Calculated properties

- MgGeO2 (R-3m), lattice fixed to that of MgGeN2: PBE hole mass (harmonic mean over directions) 0.505 m_e
- BeZn3S4 (P-43m): PET-OMAD-S (machine-learned potential) transverse speed of sound in a polycrystal 3.210 km/s, elastic Debye temperature 407.7 K
- fluorite-type PtSn2, under uniaxial strain of -3% in the [111] direction: PBEsol calculated band gap 0.0 eV
- ordered Cd0.5Zn0.5Te (P-4m2): LDA hole mass (harmonic mean over directions) 0.156 m_e
- D03 Cu3Sn: r2SCAN+SOC volume 14 Å³/atom [measured: Cu3Sn (Cmcm): volume = 14.27 Å³/atom (293 K, diffraction)]
- ScAu (R-3m): PBEsol elastic Debye temperature 249.4 K
- ordered In0.5Sc0.5N (P3m1): PBE (remark: doubtful) hole mass (harmonic mean over directions) 0.548 m_e
- HfSiC2 (P3m1), uniaxial ε_[1-100] = +3%, ε_⊥ = 0: HSE06@PBE calculated band gap 2.1 eV